First-principles data

GFN1-xTB (tight binding) predicts that zinc-blende SiGe (F-43m) (+2% uniaxial strain along [111], other dimensions held) (remark: without LO-TO splitting) has a highest optical phonon frequency at Γ of 324 cm⁻¹. Experimentally, Si0.5Ge0.5 (diamond-type random alloy, Fd-3m) has a highest zone-centre phonon of 490 cm⁻¹ (film, 300 K, Raman scattering).
MACE-MPA-0 (machine-learned potential) gives CaZnO₂ (Cm) (remark: without LO-TO splitting) a highest optical phonon frequency at Γ of 536 cm⁻¹.
PBEsol gives hexagonal niobium diboride (uniaxial [0001] strain of +2%) (remark: without LO-TO splitting) a highest optical phonon frequency at Γ of 823 cm⁻¹.
MACE-MPA-0 (machine-learned potential) predicts that Mg₃ZnSe₄ (P6̄m2) (remark: without LO-TO splitting) has a highest optical phonon frequency at Γ of 282 cm⁻¹.
MACE-MPA-0 (machine-learned potential) gives LiBiZr₂O₆ (P4/mmm) (remark: without LO-TO splitting) a highest optical phonon frequency at Γ of 774 cm⁻¹.
PBEsol gives β-Sn (I41/amd) (-2% biaxial strain in the (001) plane) (remark: without LO-TO splitting) a highest optical phonon frequency at Γ of 147 cm⁻¹. Experimentally, unstrained Sn (beta-Sn, body-centred tetragonal, I41/amd) has a highest zone-centre phonon of 125.1 cm⁻¹ (300 K, Raman scattering).
PBEsol predicts that tausonite (strontium titanate) (uniaxial [110] strain of +2%) (remark: without LO-TO splitting) has a highest optical phonon frequency at Γ of 534 cm⁻¹. In the lab, unstrained SrTiO3 (cubic perovskite, Pm-3m) shows a highest zone-centre phonon of 546.1 cm⁻¹ (single crystal, 300 K, FTIR reflectivity).
PBEsol predicts that orthorhombic indium monosulfide (under 2 GPa) (remark: without LO-TO splitting) has a highest optical phonon frequency at Γ of 315 cm⁻¹. Measurements on InS (Pnnm) at ambient pressure find a highest zone-centre phonon of 317.6 cm⁻¹ (single crystal, 300 K, Raman scattering).
LDA gives Ga₃P₂As (P3m1) (uniaxial [0001] strain of +2.25%) (remark: without LO-TO splitting) a highest optical phonon frequency at Γ of 361 cm⁻¹.
PET-MAD-S 1.6+D3(BJ) (machine-learned potential) gives InGa₃S₄ (P3m1) (remark: without LO-TO splitting) a highest optical phonon frequency at Γ of 352 cm⁻¹.
optB88-vdW gives TaN (P63/mmc) (-4.5% biaxial strain in the (0001) plane, other dimensions held) (remark: without LO-TO splitting) a highest optical phonon frequency at Γ of 643 cm⁻¹.
PBE predicts that Sc₂H₃P₃O₉ (P6₃/m) (+3.6% biaxial (0001) strain at constant perpendicular cell length) (remark: without LO-TO splitting) has a highest optical phonon frequency at Γ of 2415 cm⁻¹.
PBEsol gives wurtzite indium nitride (P6₃mc) (remark: without LO-TO splitting) a highest optical phonon frequency at Γ of 549 cm⁻¹. Experimentally, InN (F-43m) has a highest zone-centre phonon of 457 cm⁻¹ (film, Raman scattering).
MACE-MPA-0 (machine-learned potential) gives Cu3Pb (P-6m2) (remark: without LO-TO splitting) a highest optical phonon frequency at Γ of 189 cm⁻¹.
r2SCAN gives 4H-germanium (+2% biaxial (0001) strain at constant perpendicular cell length) (remark: without LO-TO splitting) a highest optical phonon frequency at Γ of 281 cm⁻¹. In experiments on unstrained Ge (diamond type, Fd-3m), the highest zone-centre phonon is 301 cm⁻¹ (Raman scattering).
PBEsol predicts that HfNbC₂ (P4/mmm) (remark: without LO-TO splitting) has a highest optical phonon frequency at Γ of 629 cm⁻¹.